{"formula": "rock-salt ScN", "case": "(001)-oriented surface, 8.9 Å thick", "observed": "bulk ScN (rock-salt, Fm-3m): smallest direct gap = 2.1 eV", "xc": "PW91", "remark": "doubtful: the gap is so narrow that the bands may be crossed or inverted", "calculated smallest direct gap [eV]": 0.026}
{"formula": "K2CdZnBi2", "sg": "P-6m2", "case": "(11-20) surface, 4.8 Å film", "xc": "DFT-PBEsol", "electron affinity [eV]": 2.6}
{"formula": "monoclinic Cd2MgO3", "sg": "Cm", "xc": "DFT (LDA)", "density [g/cm³]": 5.776, "mean distance to the nearest neighbour [Å]": 2.040, "lattice constant a [Å]": 17.98, "lattice constant b [Å]": 3.422, "lattice constant c [Å]": 5.552, "β of the conventional cell [°]": 90.21}
{"formula": "Nb", "case": "(001) film, about 12 Å thick, with Fe for the outermost Nb", "xc": "DFT-PBE", "work function [eV]": 4.3}
{"formula": "tetragonal CaSrK5P3", "sg": "I-4m2", "xc": "HSE03", "calculated band gap [eV]": 0.9}
{"formula": "C40 NbSi2", "case": "(0001)-oriented surface, 4.4 Å thick", "observed": "NbSi2 (P6222): work function = 4.18 eV (298 K)", "xc": "DFT-r2SCAN", "work function [eV]": 4.3}
{"formula": "trigonal Hf2S3Se", "sg": "P3m1", "xc": "SCAN", "calculated widest gap near the Fermi level [eV]": 0.763, "calculated gap between filled and empty levels [eV]": 0.763}
{"formula": "orthorhombic Zr3HfO8", "sg": "Amm2", "xc": "r2SCAN0", "calculated widest gap near the Fermi level [eV]": 6.938, "calculated gap between filled and empty levels [eV]": 6.938}
{"formula": "hexagonal SnSSe", "sg": "P6_3mc", "case": "sheet, layer count 4", "xc": "rev-vdW-DF2", "cleavage energy [J/m2]": 0.3}
{"formula": "monoclinic Al2Ga4As3NP2", "sg": "C2", "xc": "DFT-PBE", "density [g/cm³]": 4.361, "mean distance to the nearest neighbour [Å]": 2.244, "lattice constant a [Å]": 5.463, "lattice constant b [Å]": 16.18, "lattice constant c [Å]": 5.457, "β of the conventional cell [°]": 90.05}
{"formula": "trigonal SiGe", "sg": "P-3m1", "case": "Bi dopant on a Ge site (next to 4 Si), 1 out of 16", "xc": "DFT-PBE", "substitution energy [eV]": 1.6}
{"formula": "orthorhombic LiB2C4", "sg": "Cmmm", "case": "neutral C-on-B antisite defect, 28-atom simulation cell", "xc": "DFT-PBE", "mean outward shift of the defect site's first shell of neighbours [Å]": -0.072, "largest shift of a host atom [Å]": 0.073}
{"formula": "tetragonal Li2KPS4", "sg": "I-42m", "case": "(100)-oriented surface, 6.5 Å thick", "xc": "DFT-PBE", "mean distance to the nearest neighbour [Å]": 2.278, "distance between the film's outermost nuclei [Å]": 5.734, "shortest distance between two atoms [Å]": 2.027}
{"formula": "Ca2SbCl", "sg": "P3m1", "case": "(11-20) surface, 6.9 Å film", "xc": "DFT (LDA)", "remark": "doubtful: it includes the strain energy of another functional's geometry", "surface energy [J/m2]": 0.6}
{"formula": "AsSbSTe2", "case": "neutral S vacancy in a sheet, +1.5% in-plane biaxial strain, 35-atom supercell", "xc": "DFT-PBE", "calculated widest gap near the Fermi level [eV]": 0.476, "calculated gap between filled and empty levels [eV]": 0.136}
{"formula": "FeB-type NiY", "case": "(001)-oriented surface, 5.4 Å thick", "xc": "DFT-r2SCAN", "work function [eV]": 3.0}
{"formula": "AlB2-type TaB2", "sg": "P6/mmm", "case": "(11-20) surface, 9.3 Å film", "observed": "TaB2 (P6/mmm): work function = 4.06 eV (extrapolated to 0 K from linear high-temperature dependence)", "xc": "LDA+SOC", "work function [eV]": 5.0}
{"formula": "VW2NbS8", "sg": "Pmm2", "case": "neutral V-on-W antisite (site 2 of 2), 24-atom cell, from the pure elements", "xc": "r2SCAN+rVV10", "remark": "doubtful: it includes the strain energy of another functional's geometry", "formation energy [eV]": -0.2}
{"formula": "monoclinic NaHS", "sg": "P2_1/m", "case": "(100)-oriented surface, 11.3 Å thick", "xc": "r2SCAN+D4", "electron affinity [eV]": 1.5}
{"formula": "monoclinic GeO2", "sg": "C2/m", "case": "(001)-oriented surface, 12.8 Å thick", "xc": "PET-MAD-S 1.6 (machine-learned potential)", "surface energy [J/m2]": 0.5}
{"formula": "BaTe", "case": "(110) film, ~10 Å thick, outermost Ba replaced by Ca", "xc": "HSE06@PBE", "calculated smallest direct gap [eV]": 2.587}
{"formula": "hexagonal SnCdCu2", "sg": "P-6m2", "xc": "DFT-PBE", "density of states within about 0.2 eV of the Fermi level [states/eV per atom]": 0.469, "mean Fermi velocity [10⁵ m/s]": 9.458}
{"formula": "orthorhombic GeSi2N4", "sg": "Imma", "case": "Bi dopant on a Ge site, 1 out of 4", "xc": "PET-MAD-S 1.6 (machine-learned potential)", "substitution energy [eV]": 5.9}
{"formula": "monoclinic Al3GaIn2P6", "sg": "Cm", "xc": "PET-OMat-S+D3(BJ) (machine-learned potential)", "volume [Å³/atom]": 22}
{"formula": "monoclinic Zn4CdSe5", "sg": "Cm", "case": "neutral Se vacancy (site 4 of 5), supercell size: 30 atoms, reference: pure elements", "xc": "PBEsol+D3(BJ)", "remark": "doubtful: it includes the strain energy of another functional's geometry", "formation energy [eV]": 3.9}
{"formula": "orthorhombic ZrGeO4", "sg": "Cmmm", "observed": "ZrGeO4 (I41/a): volume = 10.41 Å³/atom (diffraction)", "xc": "rigid-ion Morse (force field)", "volume [Å³/atom]": 11}
{"formula": "hexagonal PdCoSi", "sg": "P-62m", "case": "Al dopant on a Si site (next to 6 Co and 3 Pd), 1 out of 9", "xc": "DFT-r2SCAN", "density of states within about 0.4 eV of the Fermi level [states/eV per atom]": 0.474, "spin polarisation near the Fermi level [%]": -48.50, "largest spin moment on one atom [μB]": 1.252}
{"formula": "epsilon-Cu3Sn", "sg": "Pmmn", "case": "(100) surface, 8.5 Å film", "xc": "DFT-PBEsol", "work function [eV]": 4.7}
{"formula": "fcc Pd", "case": "substitutional Pt, 1 out of 27", "xc": "optB88-vdW", "remark": "doubtful: it includes the strain energy of another functional's geometry", "substitution energy [eV]": -0.1}
{"formula": "MoS2", "case": "Fe dopant on a Mo site in a sheet, 1 out of 12", "xc": "DFT-PBE", "remark": "doubtful", "net spin moment of the cell [μB]": 2}
{"formula": "hexagonal GaInSc4", "sg": "P-6m2", "case": "(11-20)-oriented surface, 7.4 Å thick", "xc": "MACE-MPA-0 (machine-learned potential)", "surface energy [J/m2]": 1.1}
{"formula": "trigonal Rh3Si2", "sg": "P-3m1", "case": "ε_biaxial = -1%, strain plane (0001)", "xc": "DFT-PBEsol", "lattice constant a [Å]": 3.918, "lattice constant c [Å]": 5.101}